Benchmark for BaSm2S4 (Pnma)

Volume. Calculations give 26.52 Å³/atom with r2SCAN+rVV10. Measurements give 26.47 Å³/atom (diffraction) and 26.55 Å³/atom (diffraction).

Density. Calculations give 5.07 g/cm³ with r2SCAN+rVV10. In the lab it is 4.98 g/cm³ (CaFe2O4 type, low-temperature modification, X-ray density).